Calculated properties

monoclinic Cr5Rb3O10 in Cm by r2SCAN+rVV10 (remark: the magnetic order is undecided) -> largest atomic moment 2.17 μB, magnetisation 0.62 T, size of the spin polarisation at Fermi level 100 %, lead of parallel spins over the best other order 0.0 meV per magnetic atom
trigonal U9C3P2S4 in P31m by r2SCAN (remark: the magnetic order is undecided) -> largest atomic moment 2.09 μB, magnetisation 0.23 T, size of the spin polarisation at Fermi level 10 %, lead of parallel spins over the best other order -17 meV per magnetic atom
orthorhombic cobalt manganite in Imma by r2SCAN+rVV10 -> largest atomic moment 3.79 μB, magnetisation 0.80 T, size of the spin polarisation at Fermi level 100 %, lead of parallel spins over the best other order -90 meV per magnetic atom; vs experiment: CoMn2O4 (spinel): saturation moment per atom = 0.014 μB (4 K)
orthorhombic rubidium ferrite in Pna21 by r2SCAN+U -> largest atomic moment 3.67 μB, magnetisation 0.00 T, lead of parallel spins over the best other order -334.5 meV per magnetic atom; vs experiment: RbFeO2 (Pbca): ordered moment = 3.925 μB (for Fe, neutron powder diffraction)
GdRh3Pb2 in P-3m1 by r2SCAN -> largest atomic moment 7.04 μB, magnetisation 0.00 T, size of the spin polarisation at Fermi level 0.0 %, lead of parallel spins over the best other order -1 meV per magnetic atom
β-copper pyroarsenate by r2SCAN -> largest atomic moment 0.69 μB, magnetisation 0.00 T, lead of parallel spins over the best other order -20 meV per magnetic atom
monoclinic Co3Se4O10Cl2 in C2/m by r2SCAN -> largest atomic moment 2.55 μB, magnetisation 0.12 T, lead of parallel spins over the best other order -9 meV per magnetic atom
tetragonal Co4S5 in I-4 by r2SCAN -> largest atomic moment 1.94 μB, magnetisation 0.00 T, size of the spin polarisation at Fermi level 0.0 %, lead of parallel spins over the best other order -154 meV per magnetic atom
tetragonal Ni2O5S in I41/amd by PBE+U -> largest atomic moment 1.71 μB, magnetisation 0.00 T, lead of parallel spins over the best other order -3 meV per magnetic atom
tetragonal FeP2O6 in I4122 by r2SCAN+U -> largest atomic moment 3.42 μB, magnetisation 0.00 T, lead of parallel spins over the best other order -1 meV per magnetic atom
tetragonal IrCo3Fe2Si2 in P-4m2 by r2SCAN -> largest atomic moment 3.16 μB, magnetisation 1.45 T, size of the spin polarisation at Fermi level 20 %, lead of parallel spins over the best other order 90 meV per magnetic atom
Mn2FeF6 in C2/m by r2SCAN+U (remark: the magnetic order is undecided) -> largest atomic moment 4.24 μB, magnetisation 0.00 T, lead of parallel spins over the best other order -14 meV per magnetic atom
hexagonal CrNbSi in P-62m by r2SCAN -> largest atomic moment 2.36 μB, magnetisation 0.58 T, size of the spin polarisation at Fermi level 29 %, lead of parallel spins over the best other order 45 meV per magnetic atom
cubic Ru2Th in Fd-3m by r2SCAN (remark: the magnetic order is undecided) -> largest atomic moment 0.24 μB, size of the spin polarisation at Fermi level 48 %
hexagonal CrRbTe3 in P63/mmc by PBE -> largest atomic moment 2.36 μB, magnetisation 0.00 T, size of the spin polarisation at Fermi level 0.0 %, lead of parallel spins over the best other order -31 meV per magnetic atom
tetragonal OsMnSr2O6 in I-4 by r2SCAN (remark: the magnetic order is undecided) -> largest atomic moment 3.35 μB, magnetisation 0.39 T, size of the spin polarisation at Fermi level 100 %